wolframite-type ScTaO<sub>4</sub>, +1.5% (010) biaxial strain | HSE06 | calculated direct band gap: 5.643 eV | ΔE vs. the undeformed cell: 5.536 meV atom⁻¹ | mean in-plane normal stress in the tension-positive convention: 5.055 GPa
trigonal Cd<sub>2</sub>ZnF<sub>6</sub> in P-3m1 | HSE06 | calculated direct band gap: 4.746 eV
trigonal Sn<sub>3</sub>S<sub>2</sub>Se<sub>4</sub> in P-3m1, +4.5% (0001) biaxial strain | HSE06+D3 | calculated direct band gap: 1.212 eV | ΔE vs. the undeformed cell: 40.68 meV atom⁻¹ | mean in-plane normal stress in the tension-positive convention: 5.268 GPa
Ga4PAs3 in Pm | r2SCAN0 | calculated direct band gap: 2.437 eV; vs lab value: Ga4PAs3 (alloy, F-43m): band gap 1.72 eV (film, photoluminescence)